Simulation summary

Q: What does PBEsol+D3(BJ) give for AlGaO3 [Cm]?
A: The theoretical band gap is 3.12 eV.
Experimentally, AlGaO3 (alloy, R-3c) has a band gap of 6.45 eV (film, XPS energy-loss onset).

Q: What does HSE06@PBE give for SrCsICl2 [P4mm]?
A: The theoretical band gap is 5.36 eV.

Task: estimate the HSE06@PBE result for the CuPt-ordered Ga0.5Al0.5As(11-20) surface [R3m] (12.0-Å-thick slab).
Answer: theoretical band gap 1.55 eV

Q: What does HSE give for SnSi2Ge3 [Imm2]?
A: The theoretical band gap is 0.83 eV.

Q: What does PW91 give for a (110) film of CuInAl (about 9 Å thick, with Mg for the outermost In)?
A: The theoretical band gap is 0.00 eV.

Q: What does GGA-PBEsol give for the Ta2O5(001) surface [C2/m] (13.8-Å-thick slab)?
A: The theoretical band gap is 1.95 eV.
In experiments on bulk Ta2O5 (Amm2), the band gap is 4.0 eV (powder, diffuse reflectance).

Task: estimate the HSE06@PBE result for GaTe [R3m].
Answer: theoretical band gap 0.86 eV
Measurements on GaTe (layered, C2/m) find a band gap of 1.8 eV (0 K).

Q: What does PBE0@PBE give for the α-cristobalite SiO2(100) surface [P41212] (5.1-Å-thick slab)?
A: The theoretical band gap is 8.32 eV.
Experimentally, bulk SiO2 (amorphous, fused silica) has a band gap of 9.0 eV (298 K).

Q: What does PBE+D3(BJ) give for a sheet of Sn3SSe5 [R3] (number of layers: 2)?
A: The theoretical band gap is 0.77 eV.
Measurements on bulk Sn3SSe5 (alloy, P-3m1) find an optical gap of 1.41 eV (300 K, piezoreflectance).

Q: What does GGA-PBEsol give for ordered In0.25Al0.5Ga0.25P [Cm]?
A: The theoretical band gap is 1.21 eV.

Task: estimate the PBE+D2 result for AlBSbP [I212121].
Answer: theoretical band gap 0.27 eV

Task: estimate the r²SCAN result for a (001) film of CoRh (~8 Å thick ({10-11} of the parent hexagonal lattice)).
Answer: theoretical band gap 0.00 eV

Q: What does GGA-PBEsol give for a (111) film of Pt (around 12 Å in thickness)?
A: The theoretical band gap is 0.00 eV.

Q: What does r2SCAN+rVV10 give for a sheet of GeSb2Te4 [R3m] (number of layers: 1)?
A: The theoretical band gap is 0.54 eV.

Q: What does TPSS give for the KF(001) surface [Fm-3m] (8.1-Å-thick slab)?
A: The theoretical band gap is 5.33 eV.
In the lab, bulk KF (rock-salt, Fm-3m) shows a band gap of 11.0 eV (approximate).

Task: estimate the HSE06@PBE result for ordered Sn0.5Ge0.5BiSbTe4 [Cm] (remark: doubtful: the step to a band edge, which was taken from another method's bands, may not hold here).
Answer: theoretical band gap 0.25 eV

Task: estimate the GGA-PBEsol result for the chalcopyrite AlAgS2(110) surface (6.0-Å-thick slab).
Answer: theoretical band gap 1.82 eV
In the lab, bulk AlAgS2 (I-42d) shows a band gap of 3.13 eV (single crystal, room-temperature gap).

Q: What does r²SCAN give for GaInNAs [Pm]?
A: The theoretical band gap is 0.00 eV.

Q: What does LDA give for the (101) surface of Cu2TlTe2 [I4/mmm] (11.7 Å film)?
A: The theoretical band gap is 0.00 eV.

Q: What does optB88-vdW give for the ordered SnS0.5Te0.5(11-20) surface [R-3m] (6.4-Å-thick slab)?
A: The theoretical band gap is 0.00 eV.

Q: What does HSE06@PBE give for the polar orthorhombic HfO2(100) surface [Pca21] (7.8-Å-thick slab)?
A: The theoretical band gap is 5.92 eV.
In experiments on bulk HfO2 (phase not stated), the band gap is 6.0 eV.

Q: What does LDA give for ZrSiS [P4/nmm]?
A: The theoretical band gap is 0.00 eV.
Measurements on it find a band gap of 0 eV (tetragonal layered, metallic, no gap).

Task: estimate the r²SCAN result for the PdRuSi4(11-20) surface [R-3m] (6.1-Å-thick slab).
Answer: theoretical band gap 0.00 eV

Task: estimate the GGA-PBE result for Sn2CGe [P63mc].
Answer: theoretical band gap 0.00 eV